Computed values

When Hg2Te3O8 (space group C2/c, no. 15) is calculated with hybrid DFT (HSE06), the V/N is 18 A^3/atom.
When Hg3Zn2(PO4)2 (space group P2_1/c, no. 14) is calculated with an independent-particle absorption spectrum (r2SCAN+rVV10, shifted to HSE06's gap), the 589 nm birefringence is 0.715, the refractive index n (λ = 589 nm) is 2.20 and the calculated blueshift of the optical absorption onset from the electronic band gap is 0.30 eV.
When Cu2ZnTiS4 (space group I-42m, no. 121) (temperature: 300) is calculated with Boltzmann equation in PET-MAD, on a structure that the potential relaxed and DFT didn't, the directionally averaged lattice contribution to the thermal conductivity at room temperature (MLFF + BTE) is 4.79 W/mK, the largest principal value of the lattice thermal conductivity tensor at room temperature (machine learning interatomic potential, phonon BTE) is 4.83 W/mK, the MLIP-BTE phonon thermal conductivity at room temperature, minimised over all directions is 4.72 W/mK, the ratio of κ_L along the most conductive direction to that along the least conductive at room temperature (Boltzmann transport, ML interatomic potential) is 1.02, the direction-averaged LTC in the isotopically pure limit at room temperature (MLP-based phonon BTE) is 4.84 W/mK and the mean frequency-normalised phonon linewidth at room temperature from MLIP-based Boltzmann transport is 2.6 %.
When diyttrium trisulfate (space group Pbcn, no. 60) is calculated with DFT (r2SCAN), the enthalpy of formation is -2.3 eV atom⁻¹. In the lab, Y2(SO4)3 (phase not stated) shows a formation enthalpy of -3952 kJ/mol, or -2.409 eV/atom (298 K).
When TiReRuGa (space group F-43m, no. 216) is calculated with DFT (r2SCAN), the magnetization M is 0.0 μ_B/atom.
When AuAlS2 (space group I-42d) is calculated with vdW-DF-cx, the calculated band gap is 0.8 eV.
When K2ZnSb4 (space group I-42d, no. 122) is calculated with r2SCAN+rVV10, the crystal density is 4.51 g/cm^3, the energy above the lowest-energy combination of other phases is 42 meV per atom and the crystal binding energy relative to isolated atoms is 2.44 eV atom⁻¹.
When RbCa2Ta3O10 (space group P4/mmm) is calculated with hybrid DFT (HSE06), the calculated direct gap E_g^dir is 4.16 eV, the crystal density is 6.24 g/cm^3 and the energy above the lowest-energy combination of other phases is 35 meV per atom.
When LuScRh2 (space group Fm-3m, no. 225) is calculated with DFT (r2SCAN), the phonon-limited resistivity at room temperature along the most conductive direction (r2SCAN) is 3.54 μΩ-cm, the ratio of the largest to the smallest principal resistivity calculated with r2SCAN is 1, the ρ_ph(77 K) from Ziman's formula with r2SCAN is 0.61 μΩ-cm, the temperature coefficient of resistivity (TCR) due to electron-phonon scattering at room temperature, calculated with r2SCAN is 0.358 % per K, the Drude momentum relaxation time at room temperature calculated with r²SCAN is 58.6 fs and the r2SCAN plasma frequency is 4.85 eV.
When TiSb2O6 (space group P3, no. 143) is calculated with r2SCAN+rVV10, the crystal density is 5.49 g/cm^3, the energy above the lowest-energy combination of other phases is 100 meV per atom and the crystal binding energy relative to isolated atoms is 5.14 eV atom⁻¹.
When Zr3SnN (space group P63/mmc) is calculated with DFT-PBE, the magnetization M is 0.0 μ_B/atom.
We ran r2SCAN+rVV10 on barium hydride bromide (space group P4/nmm, no. 129) and found that its calculated direct gap E_g^dir is 3.44 eV.
We ran r2SCAN+rVV10 on zinc monoxide and found that its static dielectric constant is 9. In the lab, it shows a static permittivity of 8.84 (compressional-mode transducer orientation).
When ScNb3Ru4 (space group Im-3m) is calculated with DFT-PBEsol, the Allen–Dynes logarithmic average frequency is 12.5 meV, the London magnetic penetration depth of the defect-free crystal is 64 nm, the ξ_clean is 8 nm, the spread of SC gap Δ(k) over the FS is 38 % and the electron–phonon coupling constant times mean square phonon energy is 370 meV².
When Li2CdTl (space group Fm-3m) is calculated with linear response in PBEsol, the electron-phonon coupling constant λ is 0.56.
We ran r2SCAN+rVV10 on Na2HfSe3 (space group R-3, no. 148) and found that its enthalpy of formation is -1.5 eV atom⁻¹.
When indium(II) sulfide (space group R3m, no. 160) is calculated with r2SCAN+rVV10, the crystal density is 4.63 g/cm^3, the energy above the lowest-energy combination of other phases is 14 meV per atom and the crystal binding energy relative to isolated atoms is 3.55 eV atom⁻¹. As measured, InS (orthorhombic, Pnnm) has a density of 5.2 g/cm³ (298 K).
We ran hybrid DFT (HSE06) on barium zinc oxide (space group P3_121, no. 152) and found that its V/N is 17 A^3/atom. When it is measured, the volume is 17.00 Å³/atom (diffraction).
We ran hybrid DFT (HSE06) on Cu2ZrSeS2 (space group Pmma, no. 51) and found that its magnetization M is 0.0 μ_B/atom.
When CaICl2 (space group P2/m, no. 10) is calculated with r2SCAN+rVV10, the V/N is 34 A^3/atom.
When LiNbMoO6 (space group Pc, no. 7) is calculated with DFT (r2SCAN), the calculated Kane energy parameter of the lowest vertical band-to-band transition is 0.03 eV.
We ran DFT (r2SCAN) on AgBiO2 (space group R-3m, no. 166) (remark: without LO-TO splitting) and found that its ω_max(Γ) is 550 cm-1.
When Ge2Te3I4 (space group C2/m) is calculated with r2SCAN+D4, the crystal density is 5.18 g/cm^3 and the energy above the lowest-energy combination of other phases is 70 meV per atom.
We ran r2SCAN+rVV10, harmonic on NaInTe (space group Cmcm, no. 63) and found that its highest lattice vibrational frequency from the r2SCAN meta-GGA is 203 cm-1, its r2SCAN imaginary soft-mode frequency (most negative value, 0 if none) is 0 cm-1, its r2SCAN wavenumber of the lowest Γ-point optical phonon (negative when imaginary) is 28 cm-1, its r2SCAN Na-projected mean phonon frequency ⟨ω⟩ is 118 cm-1, its RMS displacement of Na along one axis at 0 K (r2SCAN) is 0.0827 Å and its average force constant of the Na atoms from the r2SCAN meta-GGA is 20 N/m.
When KBiHf2O6 (space group R3, no. 146) is calculated with DFT (r2SCAN), the V/N is 14 A^3/atom.
When CaLa2Bi3 (space group Immm) is calculated with r2SCAN+rVV10, the V/N is 36 A^3/atom.
We ran DFT (r2SCAN) on SrB6 (space group Pm-3m) and found that its V/N is 10 A^3/atom.
When Pd5SnP (space group P4/mmm, no. 123) is calculated with DFT-PBEsol, the intrinsic (phonon-limited) resistivity along the easy transport direction at room temperature is 16.60 μΩ-cm, the resistivity anisotropy ρ_max/ρ_min is 1.20 and the 300 K nanowire resistivity for a square cross section 8 nm on a side is 33.6 μΩ-cm.
When NaLuW (space group I-4, no. 82) is calculated with DFT (r2SCAN), the high-frequency dielectric constant ε_∞ is 3.87, the frequency of the softest optical mode at the Brillouin-zone center is 85 cm-1 and the ω_max(Γ) with LO–TO splitting is 922 cm-1.
When PdHfS4 (space group P-3m1, no. 164) is calculated with optB86b-vdW, the enthalpy of formation is -0.9 eV atom⁻¹.
We ran r2SCAN+rVV10, from the optical spectrum on PdTa2Se6 (space group C2/m, no. 12) and found that its Drude plasma frequency is 1.58 eV.
When Rb2NiCl6 (space group Fm-3m, no. 225) (gap: G0W0) is calculated with the Bethe-Salpeter equation (on r2SCAN's bands), the S_1 exciton binding energy (BSE) is 0.911 eV, the energy of the first bright exciton relative to the lowest singlet is 864 meV and the energy of the lowest singlet exciton relative to the lowest triplet is 286.6 meV.